Formula	Symmetry	System	Theory	Remark	Mean atomic volume [Å^3/atom]	measured
C10H12N2	P21/c, monoclinic	at 0.5 GPa	r2SCAN+D3(BJ)	-	8.1	C10H12N2 (P21/c) at ambient pressure: volume 9.28 Å³/atom (298 K, diffraction)
87R-silicon carbide	-	-	r2SCANh	-	10.3	volume 10.34 Å³/atom (diffraction)
Mn3Ge	Pm-3m, cubic	-	PET-OMat-S (machine-learned potential)	-	12.2	-
NbSe	P63/mmc	-	DFT-LDA	-	16.9	-
KMgBiF6	P312, trigonal	at 3 GPa	HSE	-	16.2	-
Pb2MgS3	I4/mmm, tetragonal	-	r²SCAN	-	24.3	-
ScRhInAl4	P4/mmm, tetragonal	-	MS0	-	17.8	-
NaLiHfTeO6	R3, rhombohedral	-	SevenNet-l3i5 (machine-learned potential)	-	12.9	-
WSn2S4Se2	P1	Cm order	rVV10	-	24.2	-
Ga3Al5PAs7	Pm	+0.8% uniaxial strain along [001]	HSE	-	22.6	-
ZnSnSe	R3m, rhombohedral	-	r²SCAN	doubtful: it relaxed to a cell whose proportions differ from the given one's by over 8%	33.7	-
Al2TeSe	P3m1, trigonal	-	r2SCAN+D3(BJ)	-	27.9	-
Cu2ZnGeSTe3	Amm2, orthorhombic	-	GGA-PBEsol	-	24.4	-
Sn3S2Se4	P-3m1	P-3m1 order with 17% unlike pairs	MACE-MPA-0+D3(BJ) (machine-learned potential)	-	24.6	-
Cs2CoSeSF	Cm, monoclinic	+2% uniaxial strain along [11-20]	GGA-PBEsol	-	22.5	-
Sc4Sb2PS	P4/mmm, tetragonal	-	r2SCAN+SOC	-	22.0	-